DFT results

monoclinic Sc5InAlN7 [No. 8] / revTPSS / theoretical band gap E_g: 0.78 eV
4H-SiC [P63mc], +1% biaxial strain in the (11-20) plane / DFT-PBEsol / strain perpendicular to the (11-20) plane: -0.320 %
rhombohedral Pb2STe [No. 160] / HSEsol / theoretical band gap E_g: 1.01 eV
CsCl-type ScRu, ε_biax = -1.5% in the (001) plane / DFT-PBE / DOS within ~0.2 eV of E_F: 0.934 states/eV per atom / avg. Fermi velocity v_F: 5.059 10⁵ m/s / energy difference ΔE with respect to the unstrained lattice: 6.482 meV/atom / mean in-plane stress σ_∥ (positive = tensile): -4.066 GPa
hexagonal KSn2AsBr2 [No. 187] / rev-vdW-DF2 / E_form: -0.87 eV per atom
rock-salt PbSe, ε_biax = +1% in the (111) plane / GFN1-xTB (tight binding) / volume per atom: 26.2 Å^3/atom; vs experiment: unstrained PbSe (Fm-3m): volume 28.45 Å³/atom (120 K, diffraction)
monoclinic MnFeB8 [No. 10] / DFT-PBE / DOS within ~0.2 eV of E_F: 0.186 states/eV per atom / degree of spin polarisation around E_F: -11.09 % / largest single-site spin moment (m_max): 0.532 μB
hexagonal Na4CaCS [No. 187] / DFT-PBE (remark: doubtful) / DOS within ~0.2 eV of E_F: 0.123 states/eV per atom